Calculations on rhombohedral NiAgAl$_{2}$ intermetallic in No. 160 (-3% biaxial strain in the (0001) plane) with EAM (force field) (remark: doubtful: it relaxed to a cell whose proportions differ from the given one's by over 8%) yield a strain energy E$_{s}$ of 17.62 meV/atom and a mean biaxial stress (tension positive) of -6.296 GPa. With WC, we obtain for SnPtS4 in P3m1 (-0.8% biaxial strain in the (0001) plane) an electron effective mass of 0.53 m₀. Calculations on perovskite KNiF$_{3}$ with DFT (PBEsol) (remark: doubtful) yield a lowest optical phonon frequency at Γ (imaginary shown as negative) of 140.1 1/cm. When BaMnSb2 (I4/mmm) is measured, the ordered moment is 3.95 μB (for Mn, at 4 K, by neutron diffraction, on a single crystal). Calculations on tetragonal barium manganese antimonide (BaMnSb$_{2}$) in No. 139 (at 4 GPa) with r2SCAN meta-GGA yield a largest atomic spin magnetic moment of 4.067 μB. Calculations on tetragonal hafnium niobium oxide (Hf$_{3}$Nb$_{2}$O$_{10}$) in No. 139 with r2SCAN meta-GGA yield a volume of 10.5 Å^3/atom. Calculations on a sheet of MnSb$_{2}$F$_{12}$ (+1.5% uniaxial strain in its plane, at right angles to a shortest lattice vector) with HSE03 yield a magnetic moment per atom of 0.33 μB/atom. In experiments on SiO2 (C2221), the volume is 15.08 Å³/atom (diffraction). Calculations on orthorhombic tridymite (SiO$_{2}$) in No. 20 with SevenNet-0+D3(BJ) (machine-learned potential) yield a volume of 14.6 Å^3/atom. Calculations on orthorhombic vanadium zirconium tin hydride (V$_{2}$ZrSnH$_{2}$) in No. 25 with DFT (PBE) yield a calculated band gap E$_{g}$ of 0.00 eV. With PBEsol+U, we obtain for LaFe3B4O12 in R32 (+1.5% biaxial strain in the (0001) plane) (remark: not the ground state) a largest atomic spin magnetic moment of 4.257 μB. Measurements on AgInS2 (R-3m) find a volume of 19.76 Å³/atom (diffraction). With DFT (PBE), we obtain for orthorhombic silver indium sulfide (AgInS$_{2}$) in No. 39 (remark: doubtful: it relaxed to a cell whose proportions differ from the given one's by over 8%) a volume of 25.4 Å^3/atom. Calculations on PbHgSSe in R3m with DFT (PBEsol) yield a m$_{h}$* (harmonic average over directions) of 0.539 m₀. With r2SCAN meta-GGA, we obtain for monoclinic ThCN in No. 12 (+2% biaxial strain in the (100) plane, other dimensions held) an ε(0) of 21.3. With PBE+U, we obtain for monoclinic potassium lanthanum nickel oxide (KLaNiO$_{3}$) in No. 12 a formation energy per atom of -2.27 eV atom⁻¹. Calculations on orthorhombic ordered MgPbSe$_{0.5}$Te$_{1.5}$ in No. 42 with PBE0@PBE yield a calculated E$_{g}$ (direct) of 2.382 eV. With optB88-vdW, we obtain for BaCaRu2O6 in I-42m a magnetic moment per atom of 0.36 μB/atom. Calculations on orthorhombic Cu$_{3}$VSe$_{2}$S$_{2}$ in No. 35 (-1.2% biaxial strain in the (010) plane) with r2SCAN meta-GGA yield a longest Se bond length in the first coordination shell of 2.415 Å and an ε$_{⊥}$ (normal to the (010) plane) of 0.895 %. Calculations on PbSiGe2 in P-4m2 (-0.5% biaxial strain in the (001) plane) with DFT (PBEsol) yield a volume of 25.7 Å^3/atom. Calculations on hexagonal cesium gold selenide (Cs$_{3}$AuSe) in No. 194 with DFT (PBE) yield a calculated E$_{g}$ (direct) of 1.883 eV. With r2SCAN+rVV10, we obtain for tetragonal ordered Mg$_{0.5}$Hg$_{0.25}$Zn$_{0.25}$O in No. 123 (remark: doubtful: it includes the strain energy of another functional's geometry) a formation energy per atom of -1.79 eV atom⁻¹. Calculations on Na2KInF6 in Fm-3m with PET-MAD-S 1.6 (machine-learned potential) (remark: without LO-TO splitting) yield a highest phonon wavenumber at q = 0 (without LO–TO splitting) of 550 1/cm. With DFT (PBE), we obtain for tetragonal vanadium tungsten oxide (VWO$_{5}$) in No. 107 a density of states N(E) averaged over approximately E$_{F}$ ± 0.2 eV of 0.319 states/eV per atom. Measurements on SnO2 (P42/mnm) find a volume of 11.97 Å³/atom (diffraction). With PBE+D3(BJ), we obtain for hexagonal tin oxide (SnO$_{2}$) in No. 186 a volume of 13.3 Å^3/atom. As measured, LiTaO3 (R3c) has a volume of 10.57 Å³/atom (293 K, diffraction). With r2SCAN meta-GGA, we obtain for ferroelectric LiTaO3 in R3c a volume of 10.5 Å^3/atom. In experiments on VPt3 (Pm-3m), the saturation moment per atom is 0.0253 μB (Cu3Au type, atomically ordered). Calculations on L12 VPt$_{3}$ with revPBE yield a magnetic moment per atom of 0.31 μB/atom.